- In₂Al₂NP₃ [Pmm2], ε_[010] = -3%, uniaxial: HISS calculated band gap 1.18 eV
- Ga₃P₂As [P4̄m2], lattice parameters set to In₃P₂As values: HSE12 calculated band gap 0.56 eV
- LaLu₃O₆ [R3]: HSE calculated band gap 5.64 eV
- Li₂UO₄ [I4/mmm]: HSE calculated band gap 4.17 eV
- Sr₂IrH₅ [I4mm], +3.6% uniaxial deformation along [001], cell otherwise fixed: HSE calculated band gap 1.25 eV
- CdHgSTe [R3m], -3.6% biaxial (101̄0) strain at constant perpendicular cell length: HSE calculated band gap 0.00 eV
- TaGe [Cmcm], lattice parameters set to HfGe values: r2SCAN+SOC calculated band gap 0.00 eV
- Ba₂ZnTeO₆ [Fm3̄m]: r²SCAN calculated band gap 1.55 eV; vs observed: Ba2ZnTeO6 (12-layer polytype, R-3m): band gap 3.52 eV (powder, UV-visible absorption)
- Hg3ZnS3Se [P3m1]: HSE calculated band gap 0.46 eV
- Mg₃Y₂O₆ [R3m]: HSE calculated band gap 3.70 eV
- Ba₂CaO₃ [C2/c], sheared by +1.2% between the [001] and [010] axes: GGA-PBEsol calculated band gap 3.16 eV
- CdO [P6₃mc]: r²SCAN (remark: doubtful: the gap is so narrow that the bands may be crossed or inverted) calculated band gap 0.07 eV; vs observed: CdO (phase not stated): band gap 0.84 eV (indirect)
- RbHSe [P21/m]: HSE calculated band gap 3.64 eV
- SrMg₂Sn₂ [I4/mmm]: HISS calculated band gap 0.00 eV
- TiNi₂Si [P6₃/mmc], lattice parameters set to ScNi₂Si values: HISS calculated band gap 0.00 eV
- GaVO4 [I-4], at 4 GPa: SCAN calculated band gap 3.71 eV
- tetragonal SrC₂ [I4/mmm]: HSE calculated band gap 2.98 eV
- Pb2SrS3 [P-3m1], on the lattice of Ba2SrS3: DD-RSH-CAM calculated band gap 2.01 eV
- Li₂CdSnS₃Se [Cm]: HSE calculated band gap 2.69 eV
- CsRbK₂OI₂ [I4mm]: GGA-PBEsol calculated band gap 1.40 eV
- Ba3SnTi2O9 [P-3m1]: HSE12s calculated band gap 4.41 eV
- β′-MoO3 [P21/c], +2% biaxial strain in the (001) plane, other dimensions held: DD-r2SCANH calculated band gap 2.77 eV; vs observed: unstrained MoO3 (Pnma): band gap 2.9 eV
- VW₂CN₂ [Amm2]: LAK calculated band gap 0.00 eV
- SrAg₂S₂ [I4/mmm], lattice parameters set to BaAg₂S₂ values: HSE calculated band gap 1.30 eV